Calculations on FePt<sub>2</sub>Cd (P4/mmm) with SOGGA (remark: without LO-TO splitting) yield a highest-frequency Γ mode without LO–TO splitting of 267 cm⁻¹.

Calculations on CdZn<sub>3</sub>S<sub>2</sub>Se<sub>2</sub> (R3m) with MACE-MPA-0+D3(BJ) (machine-learned potential) (remark: without LO-TO splitting) yield a highest-frequency Γ mode without LO–TO splitting of 320 cm⁻¹.

With PBEsol, we obtain for In<sub>2</sub>GaAl<sub>2</sub>As<sub>5</sub> (I-4m2) (remark: without LO-TO splitting) a highest-frequency Γ mode without LO–TO splitting of 364 cm⁻¹.

Calculations on Mg<sub>3</sub>ZnSe<sub>4</sub> (P-43m) with PBEsol (remark: without LO-TO splitting) yield a highest-frequency Γ mode without LO–TO splitting of 304 cm⁻¹.

With r²SCAN, we obtain for MgPbSn<sub>2</sub>Te<sub>4</sub> (P2/m) (biaxially strained by +1.5% in the (001) plane) (remark: without LO-TO splitting) a highest-frequency Γ mode without LO–TO splitting of 157 cm⁻¹.

Experimentally, VS2 (P-3m1) has a highest zone-centre phonon of 390 cm⁻¹ (powder, 5 K, far-infrared absorption in a CsI pellet). Calculations on 1T-vanadium disulfide (P-3m1) with rVV10 (remark: without LO-TO splitting) yield a highest-frequency Γ mode without LO–TO splitting of 397 cm⁻¹.

With PET-OMAD-S (machine-learned potential), we obtain for Ga<sub>2</sub>AsSb (Pmm2) (remark: without LO-TO splitting) a highest-frequency Γ mode without LO–TO splitting of 248 cm⁻¹.

With r²SCAN, we obtain for sodium hexafluorozirconate (P-62m) (remark: without LO-TO splitting) a highest-frequency Γ mode without LO–TO splitting of 509 cm⁻¹.

With rVV10, we obtain for Ti2WMoS2Se6 (Pmm2) (remark: without LO-TO splitting) a highest-frequency Γ mode without LO–TO splitting of 362 cm⁻¹.

With PBEsol, we obtain for KCoTe<sub>2</sub> (R3m) (fixed KCoSe<sub>2</sub> cell) (remark: without LO-TO splitting) a highest-frequency Γ mode without LO–TO splitting of 295 cm⁻¹.

Calculations on Sc2InSe (R3m) with MACE-MPA-0 (machine-learned potential) (remark: without LO-TO splitting) yield a highest-frequency Γ mode without LO–TO splitting of 226 cm⁻¹.

With PBEsol, we obtain for Hf<sub>2</sub>LiGa (Fm-3m) (remark: without LO-TO splitting) a highest-frequency Γ mode without LO–TO splitting of 413 cm⁻¹.

Calculations on TaRuFe<sub>4</sub> (F-43m) with HSE06 (remark: without LO-TO splitting) yield a highest-frequency Γ mode without LO–TO splitting of 436 cm⁻¹.

With BEEF-vdW, we obtain for SnGe<sub>3</sub>Si<sub>6</sub> (Imm2) (biaxially strained by +3% in the (100) plane) (remark: doubtful: differences from other cells or methods may come from unequal k-meshes, smearings or other settings; without LO-TO splitting) a highest-frequency Γ mode without LO–TO splitting of 444 cm⁻¹.

Calculations on RuNiZnGa (F-43m) with vdW-DF2 (remark: without LO-TO splitting) yield a highest-frequency Γ mode without LO–TO splitting of 188 cm⁻¹.

Calculations on cobalt digermanide (Cmce) (biaxially strained by +3% in the (100) plane) with PBEsol (remark: without LO-TO splitting) yield a highest-frequency Γ mode without LO–TO splitting of 283 cm⁻¹.

Calculations on Mo2Co3Ag (P-6m2) with EAM (force field) (remark: without LO-TO splitting) yield a highest-frequency Γ mode without LO–TO splitting of 255 cm⁻¹.

With PBEsol, we obtain for Sn3SiO8 (C2/m) (remark: without LO-TO splitting) a highest-frequency Γ mode without LO–TO splitting of 775 cm⁻¹.

Calculations on MoPd<sub>4</sub> (R-3m) (biaxially strained by +1.5% in the (0001) plane) with r²SCAN (remark: without LO-TO splitting) yield a highest-frequency Γ mode without LO–TO splitting of 240 cm⁻¹.

Calculations on Na2MgSiSe4 (I-42m) with MACE-MPA-0 (machine-learned potential) (remark: without LO-TO splitting) yield a highest-frequency Γ mode without LO–TO splitting of 394 cm⁻¹.

Calculations on LiTiRhPb (F-43m) with r²SCAN (remark: without LO-TO splitting) yield a highest-frequency Γ mode without LO–TO splitting of 380 cm⁻¹.

With r²SCAN+D3(BJ), we obtain for lithium scandate (I-42d) (remark: without LO-TO splitting) a highest-frequency Γ mode without LO–TO splitting of 665 cm⁻¹.

Calculations on HgCd3STe3 (R3m) with r²SCAN (remark: without LO-TO splitting) yield a highest-frequency Γ mode without LO–TO splitting of 262 cm⁻¹.

Calculations on Ti<sub>4</sub>CuAl<sub>3</sub> (P3m1) with SevenNet-l3i5 (machine-learned potential) (remark: without LO-TO splitting) yield a highest-frequency Γ mode without LO–TO splitting of 331 cm⁻¹.